Compound	Symmetry	observed	Theory	Calculated widest gap near the Fermi level [eV]	Calculated gap between filled and empty levels [eV]
2H-SnS2	P-3m1	optical gap = 2.29 eV (300 K, piezoreflectance)	mBEEF	1.911	1.911